First-principles data

Task: estimate the r2SCAN+D3(BJ) result for LaYAg2Te4 (P21).
Answer: mean atomic volume 31 Å³/atom

Task: estimate the PBEsol result for chalcopyrite AgGaTe2 (under uniaxial strain of -0.75% in the [110] direction).
Answer: mean atomic volume 30 Å³/atom
Measurements on unstrained AgGaTe2 (I-42d) find a volume of 29.51 Å³/atom (diffraction).

Task: estimate the BEEF-vdW result for hexagonal Y2O3 (P-3m1) (under uniaxial strain of +0.75% in the [1-100] direction).
Answer: mean atomic volume 14 Å³/atom
As measured, unstrained Y2O3 (Ia-3) has a volume of 15.07 Å³/atom (298 K, diffraction).

Q: What does PET-OMat-S+D3(BJ) (machine-learned potential) give for CuCNTe (R3m)?
A: The mean atomic volume is 23 Å³/atom.

Q: What does HSE06 give for Nb6C2ON3 (Cm) (biaxially strained by -1.2% in the (001) plane)?
A: The mean atomic volume is 11 Å³/atom.

Q: What does HSE06 give for Pb4SSe2Te (R3m) (biaxially strained by +3% in the (11-20) plane)?
A: The mean atomic volume is 31 Å³/atom.

Q: What does rev-vdW-DF2 give for Cs4AgAuPAs (Cm)?
A: The mean atomic volume is 36 Å³/atom.

Q: What does PET-OMAD-S (machine-learned potential) give for CaIr2SiGe (I4mm)?
A: The mean atomic volume is 17 Å³/atom.

Q: What does HSE03+SOC give for BaTaO3 (Pm-3m)?
A: The mean atomic volume is 14 Å³/atom.

Task: estimate the r2SCAN result for K2VI3F (Immm).
Answer: mean atomic volume 32 Å³/atom

Task: estimate the PET-OMat-S (machine-learned potential) result for NiPtAg2O4 (P2/m) (-1.5% uniaxial strain along [010]).
Answer: mean atomic volume 13 Å³/atom

Q: What does PBEsol give for RbLiZnF6 (P312) (under uniaxial strain of +1.5% in the [0001] direction)?
A: The mean atomic volume is 16 Å³/atom.